- FeSb2 in Pnnm, (010) surface, 16.3 Å film: PBE density of states within about 0.2 eV of the Fermi level 0.848 states/eV per atom, spin polarisation near the Fermi level -34.09 %, largest spin moment on one atom 2.047 μB
- TaS₂ in R3̄m, two-dimensional (2D) nanosheet, layer number N = 1: optB88-vdW (remark: doubtful: it includes the strain energy of another functional's geometry) cleavage energy 0.39 J/m²
- alpha-Fe(110) slab, slab thickness = 5.9 Å: EAM (force field) surface energy 1.65 J/m² [measured: Fe (Im-3m): mean surface energy 2 J/m² (rounded value)]
- monoclinic NbTe2 in C2/m: PBEsol density of states within about 0.4 eV of the Fermi level 0.401 states/eV per atom
- SrI₂(100) slab in Pnma, slab thickness = 6.3 Å: PBE mean distance to the nearest neighbour 3.326 Å, distance between the film's outermost nuclei 3.499 Å, shortest distance between two atoms 3.326 Å
- Ba2AlAs in Amm2, (010) surface, 5.1 Å film: PBE surface energy 0.57 J/m²
- ZrGe in P6₃/mmc: PET-OMat-S (machine-learned potential) formation energy -0.59 eV per atom
- Mo₃NbC₂N₂ in P3m1, P_C defect (next to 6 Mo), 1 out of 8: r2SCAN+rVV10 substitution energy 0.32 eV
- AgCuSc₂ in Fm3̄m: AM05 formation energy -0.23 eV per atom
- KNaH2 in P4/mmm, (110) surface, 15.4 Å film: HSE06 computed band gap 3.67 eV
- ordered Ge₀.₇₅Si₀.₂₅ in P3m1: HSE06 computed widest gap near the Fermi level 0.928 eV, computed gap between filled and empty levels 0.928 eV
- wurtzite InP in P63mc: r2SCAN lattice constant a 4.168 Å, lattice constant c 6.843 Å, density 4.704 g/cm³, mean distance to the nearest neighbour 2.555 Å, shortest distance between two atoms 2.555 Å [measured: InP (P63mc): a = 4.142, c = 6.801 Å (nanostructure, X-ray diffraction); InP (cubic, F-43m): density 4.81 g/cm³ (300 K)]
- rock salt TiN(110) slab, slab thickness = 13.4 Å: PBEsol surface energy 2.99 J/m²
- ordered Sn₀.₃₇₅Si₀.₆₂₅ in Cmm2, V_Si⁰ defect (site 3 of 3), 32-atom cell, Si-rich growth conditions: r2SCAN formation energy 1.79 eV
- RbGaF4 in I-4m2: HSE06@PBE computed smallest direct gap 7.635 eV
- Y2PtZn in P4/mmm: r2SCAN volume 21.9 Å³ per atom
- ordered Cd₀.₂₅Mg₀.₅Zn₀.₂₅Se in P4̄2m: HSE06 (remark: doubtful: it includes the strain energy of another functional's geometry) energy of mixing from CdZn3Se4 and CdMg3Se4 in the P-43m structure 4.568 meV/atom
- LiCs₂Cl₃ in Cmcm: PET-OMAD-S (machine-learned potential) volume 30.3 Å³ per atom
- LaSr(112̄0) slab in P6̄m2, slab thickness = 9.6 Å: PBEsol work function 2.64 eV
- awaruite (FeNi₃), (111) facet, slab thickness = 4.0 Å: WC net magnetic moment 1.17 μB per atom
- Ta₄NbHfSi₁₂ in I222: WC (remark: doubtful: it includes the strain energy of another functional's geometry) energy of mixing from HfTa2Si6 and NbTa2Si6 in the C222 structure 0.705 meV/atom
- ZrZnO₃ in R3c: PBEsol lattice constant a 5.293 Å, lattice constant c 14.36 Å
- Ge3Hf3N8 in P-6, Bi substituting for Ge, 1 in 6: LDA (remark: doubtful) net spin moment of the cell 0.333 μB, largest spin moment on one atom 0.043 μB
- Al₂GaN₃(100) slab in Cmc2₁, slab thickness = 14.1 Å: HSE06@PBE computed smallest direct gap 4.078 eV [measured: Al2GaN3 (alloy, P63mc): band gap 4.87 eV (film, optical transmittance and reflectance)]